First-principles data

| formula | symmetry | case | theory | remark | result | experimental value |
|---|---|---|---|---|---|---|
| hexagonal cadmium telluride | - | - | HSE06@PBE | - | theoretical smallest direct gap 1.295 eV | CdTe (P63mc): band gap = 1.47 eV (film, UV-Vis absorption) |
| Pd | Fm-3m | +1% uniaxial strain along [111] | PBE | - | volume 15.4 Å³/atom | unstrained Pd (Fm-3m): volume = 14.71 Å³/atom (diffraction) |
| manganese arsenide | #216 | - | PBE | - | theoretical band gap 0.00 eV | MnAs (P63/mmc): band gap = 0 eV (metallic, no gap) |
| Au2O3Cl | #166 | - | PBE | - | theoretical band gap 0.00 eV | - |
| Mo3ReS8 | Pmm2 | -3% biaxial strain in the (010) plane | PBE+D3(BJ) | - | lattice constant a 3.040 Å; lattice constant b 12.22 Å; lattice constant c 5.288 Å; density 6.174 g/cm³; mean distance to the nearest neighbour 2.381 Å; shortest distance from S to its first shell of neighbours 2.369 Å | - |
| mercury copper arsenide (HgCuAs) | #129 | under 1.5 GPa | PBE | - | lattice constant a 3.924 Å; lattice constant c 7.264 Å; density 10.07 g/cm³; mean distance to the nearest neighbour 2.496 Å | - |
| 8H-SiC | P63mc | -0.75% biaxial strain in the (0001) plane | GFN1-xTB (tight binding) | - | electron effective mass 0.54 m_e | unstrained SiC (α, P63mc): electron mass = 0.6 m_e (averaged effective mass) |
| magnesium zinc oxide (Mg5ZnO6) | #65 | - | PBE | - | volume 9.8 Å³/atom | - |
| ZnGeO2 | #36 | - | PBEsol | - | formation energy -1.19 eV/atom | - |
| ruthenium cobalt nickel silicide (RuCoNi2Si8) | #160 | - | r²SCAN | - | volume 13.3 Å³/atom | - |
| InGaAl2Se6 | R3 | -1% uniaxial strain along [11-20] | PBEsol | - | energy relative to the unstrained cell 0.682 meV/atom; uniaxial stress, positive in tension -0.930 GPa | - |
| cadmium mercury zinc selenide (CdHgZn3Se5) | #44 | - | r2SCAN0 | - | theoretical band gap 2.23 eV | - |
| WSSe | #187 | - | LDA | - | theoretical band gap 0.83 eV | WSSe (P3m1): optical gap = 1.9 eV (film, 1 layer, 0 K, photoluminescence) |
| h-scandium nitride | - | - | PBEsol | - | theoretical band gap 0.33 eV | ScN (Fm-3m): band gap = 0.9 eV |
| TaWMo2As4 | Pmm2 | - | r²SCAN | - | formation energy -0.26 eV/atom | - |
| cubic SrTiO3 | Pm-3m | on the lattice of BaTiO3 | HSE06 | - | theoretical band gap 2.97 eV | unstrained SrTiO3 (cubic perovskite, Pm-3m): band gap = 3.2 eV |
| Cu3In2AlO6 | C2/m | +3% biaxial strain in the (001) plane | r²SCAN | - | theoretical band gap 0.79 eV | - |
| tin zirconium titanium oxide (Sn2ZrTiO6) | #38 | - | PBE | - | volume 14.6 Å³/atom | - |
| In2AlPSb2 | #8 | - | PBEsol | - | theoretical band gap 0.23 eV | - |
| LaAlGe | P-6m2 | - | PBE | - | density 5.544 g/cm³; mean distance to the nearest neighbour 2.776 Å; lattice constant a 4.327 Å; lattice constant c 4.406 Å; mean distance from the Al site to its 3 nearest neighbours 2.498 Å | - |
| Au2HgSiTe4 | I-42m | - | MACE-MPA-0+D3(BJ) (machine-learned potential) | - | volume 30.5 Å³/atom | - |
| CsCl-type TiRu | - | -1.2% uniaxial strain parallel to [110] | PET-OMat-S (machine-learned potential) | - | lowest optical phonon at the zone centre (negative if imaginary) 212.2 cm⁻¹ | - |
| Ti2AgIn | P4mm | -1% uniaxial strain along [100] | LDA | without LO-TO splitting | highest zone-center phonon 272 cm-1 | - |
| BiSbSe3 | - | nanosheet | SCAN | - | ionization potential 5.66 eV | - |
| gallium nitride | - | nanosheet | LDA | without LO-TO splitting | highest zone-center phonon 749 cm-1 | - |
| BeS2 | Cccm | +3% biaxial strain in the (001) plane | SCAN | - | volume 21.4 Å³/atom | - |
| hafnium zirconium selenide (HfZr3Se8) | #164 | biaxial ε_∥ = +1%, (0001) plane | PBE+D3(BJ) | doubtful: the gap is so narrow that the bands may be crossed or inverted | theoretical band gap 0.09 eV | - |
| Ga2Al2As3Bi | #6 | biaxial ε_∥ = +3%, (001) plane | PBE | - | energy relative to the unstrained cell 16.71 meV/atom; mean in-plane stress, positive in tension 3.270 GPa | - |
| GeSb2S4 | #166 | - | LDA | - | density of states within about 0.2 eV of the Fermi level 0.386 states/eV per atom | - |
| zinc manganese telluride (ZnMnTe2) | #8 | - | HSE06 | - | magnetic moment 0.00 μB/atom | - |
| cadmium manganese selenide (CdMnSe2) | #6 | - | r²SCAN | - | lattice constant a 7.324 Å; lattice constant b 4.260 Å; lattice constant c 7.343 Å; density 5.000 g/cm³; mean distance to the nearest neighbour 2.566 Å; β of the conventional cell 109.4 ° | - |
| BaBi2 | Cmcm | - | BLYP | - | volume 41.6 Å³/atom | - |